Calculated properties

DFT (r2SCAN) run on NaGdSe2 (space group No. 166) finished: density ρ = 5.37 g cm⁻³, decomposition energy (negative if stable) = -143 meV atom⁻¹, atomization energy per atom = 4.50 eV atom⁻¹
DFT (r2SCAN) run on Ba2Rh2Sn (space group No. 71) finished: magnetic moment per atom = 0.00 μB per atom
DFT (r2SCAN) run on BaZnGeSe4(110) surface (space group No. 40) finished: valence band maximum below the vacuum level = 5.81 eV
hybrid DFT (HSE06) run on BiWSbO6 (space group No. 5) finished: theoretical band gap = 3.35 eV
r2SCAN+U run on PaVO5 (space group C2/c) finished: magnetic moment per atom = 0.00 μB per atom
DFT (r2SCAN) run on GaNb3O9 (space group No. 26) finished: ε_inf = 5.11, lowest Γ-point optical vibrational wavenumber = 38 cm⁻¹, highest phonon frequency at Γ with the non-analytical term correction = 993 cm⁻¹, average polar-mode frequency ⟨ω⟩ = 164 cm⁻¹
DFT (r2SCAN) run on Hf5ZnSnSb2 (space group No. 63) finished: electron-phonon resistivity at 300 K = 35.1 micro-ohm cm
DFT (r2SCAN) run on In3VO6 (space group No. 206) finished: magnetic moment per atom = 0.00 μB per atom
DFT (r2SCAN) run on Hf3Si (space group P42/n) finished: density ρ = 11.82 g cm⁻³, decomposition energy (negative if stable) = 39 meV atom⁻¹, atomization energy per atom = 6.49 eV atom⁻¹, electronic density of states at the Fermi level N(EF) = 0.78 per eV per atom
DFT (r2SCAN) run on L21 Co2FeGe finished: site magnetic moment (max.) = 3.12 μB, saturation magnetic polarisation Js = 1.51 T, absolute value of the spin polarization at EF = 100 % [experimental value: saturation moment per atom 1.498 μB (polycrystal, saturation magnetization)]
DFT-PBEsol run on SmCuSb2 (space group P4/nmm), (102) surface finished: vacuum work function = 4.02 eV
anisotropic Eliashberg theory in r2SCAN run on Sc4BS3 (space group No. 65) finished: superconducting transition temperature from anisotropic Eliashberg theory in r2SCAN, including any correction for spin-orbit coupling = 0.0 K
r2SCAN+rVV10 run on niobium trisulphide-HP (space group No. 11) finished: formation energy per atom = -0.97 eV atom⁻¹
r2SCAN+U run on LiV4O10 (space group No. 6) finished: site magnetic moment (max.) = 0.64 μB, saturation magnetic polarisation Js = 0.00 T, energy advantage of parallel spin alignment over the best alternative arrangement = -18 meV per magnetic atom
r2SCAN+rVV10 run on Rb2SnTe5 (space group No. 140) finished: mean atomic volume = 36.5 Å³/atom
DD-r2SCANH with spin-orbit coupling run on Sc2Se3 (scandium sesquiselenide) (space group No. 62) finished: theoretical band gap = 1.74 eV [experimental value: Sc2Se3 (Fddd): band gap 2.13 eV]